Computed values

PET-OMat-S (machine-learned potential) predicts that CoRu₂Al₂ in Imm2 has a shear modulus (Hill average) of 93.60 GPa, a Young's modulus (Hill average) of 240.6 GPa, a Poisson's ratio (Hill average) of 0.285, a longitudinal speed of sound in a polycrystal of 6.299 km/s, a transverse speed of sound in a polycrystal of 3.452 km/s and an elastic Debye temperature of 483.4 K.
DFT-PBEsol predicts that ZrRuCoGe in F4̄3m has a lowest optical phonon at the zone centre (negative if imaginary) of 177.4 cm⁻¹.
PBEsol+DMFT gives Ga₂CrTeO₈ in Cmmm (biaxially strained by +1.2% in the (001) plane) a largest lasting moment of a d shell in the paramagnet of 2.039 μB and a largest instantaneous moment of a d shell of 2.371 μB.
DFT-PBEsol gives Ag₄CuAl₃ in P2/m a volume of 15.5 Å³/atom.
PET-OMAD-S (machine-learned potential) predicts that SrCaSnGeSe₄ in P1̄ has a volume of 26.4 Å³/atom.
PET-MAD-S 1.6 (machine-learned potential) gives AgCuHgGeS₄ in I4̄ a volume of 21.5 Å³/atom.
MACE-MPA-0 (machine-learned potential) predicts that VMnGaC in P6₃mc has a lowest optical phonon at the zone centre (negative if imaginary) of 91.57 cm⁻¹.
SCAN0 predicts that β-gallium monoselenide (+2% [112̄0] uniaxial strain) has a computed smallest direct gap of 2.573 eV. In the lab, unstrained GaSe (P63/mmc) shows a smallest direct gap of 1.97 eV (powder, diffuse reflectance).
HLE17 predicts that carbon diselenide (CSe₂) in P4₂/mnm has a computed smallest direct gap of 2.778 eV.
r²SCAN+D3(BJ) gives MgSn2O3 in P4mm a hole mass (harmonic mean over directions) of 0.881 m_e.
DFT-r2SCAN predicts that RuPdAs in F4̄3m has a volume of 15.8 Å³/atom.
DFT-PBEsol gives UPtAs₂ in P4/nmm a formation energy of -0.61 eV/atom.